A Zr-for-Ti substitution (site 2 of 2) in manganese iron titanium oxide MnFeTi2O6 in R3 (1 in every 8 substituted) was studied in PBEsol (remark: not the ground state), where its DOS within ~0.4 eV of E_F equals 0.419 states/eV per atom, its spin polarisation near the Fermi level equals -63.75 %, its total magnetic moment per cell equals 36 Bohr magnetons and its maximum local spin moment equals 3.818 Bohr magnetons.

Pt2Pd4Si3 in Amm2 was studied in optB88-vdW (remark: doubtful), where its DOS within ~0.4 eV of E_F equals 0.219 states/eV per atom.

Within PBEsol, the (001) surface of rock-salt lead monotelluride in Fm-3m (9.7-Å-thick slab) is found to have a surface energy γ of 0.27 J/m^2.

Within PBEsol, the (11-20) surface of rhombohedral tetraaluminium tricarbide (5.0-Å-thick slab) is found to have an electron affinity of 4.46 eV.

Within PET-OMAD-S (machine-learned potential), a neutral Al vacancy defect in vanadium aluminium carbide MAX phase in P6_3/mmc (vs. pure elements, 32 atoms/cell) is found to have a formation energy E_f of 2.70 eV.

Within LDA, IrCoCuAl3 in P4mm is found to have a DOS within ~0.4 eV of E_F of 0.329 states/eV per atom and a maximum local spin moment of 0.000 Bohr magnetons.

beta-gallium sesquioxide was studied in PBE, where its average volume per atom equals 11.0 Å³/atom. In experiments on it, the volume is 10.44 Å³/atom (273 K, diffraction).

The (11-20) surface of niobium molybdenum nitride NbMoN2 in P-6m2 (8.7-Å-thick slab) was studied in PBEsol, where its surface energy γ equals 2.46 J/m^2.

Within PBE+D3(BJ), a Te-for-S substitution (site 2 of 7) in W2Mo2S7Se in P3m1 (1 in every 28 substituted) is found to have a lattice parameter a of 3.174 Å, a c lattice constant of 24.60 Å, a mean dopant–neighbour distance over the 3 closest atoms of 2.696 Å and a relative change in volume per atom of 1.476 %.

Within r2SCAN, beta-quartz germanium(IV) oxide is found to have a calculated bandgap energy of 3.92 eV. Experimentally, GeO2 (rutile, P42/mnm) has a band gap of 4.68 eV (10 K, optical absorption).

Within PBEsol, a neutral O vacancy defect (site 2 of 2) in Sr2CrO4Cl in Pbcm (vs. pure elements, 32 atoms/cell) is found to have a formation energy E_f of 4.57 eV.

Within PBEsol, a neutral Na vacancy defect in sodium magnesium zinc arsenide Na2MgZnAs2 in P-4m2 (-2% biaxial (001) strain, 24-atom supercell, elemental reference states) is found to have a formation energy E_f of 1.51 eV.

Within PBEsol, MgCdSSe in R3m is found to have a calculated largest energy gap near the Fermi level of 1.584 eV and a calculated energy separation between the highest filled and lowest empty states of 1.584 eV.

Within PBEsol, In2Al2N3P in Cm is found to have an average volume per atom of 15.0 Å³/atom.

Within PBE, the (010) surface of Ga4Al2Sb3As3 in Cm (12.5-Å-thick slab) is found to have an E_vac − E_VBM of 4.59 eV.

MoSTe in R3m was studied in LDA, where its average volume per atom equals 20.0 Å³/atom.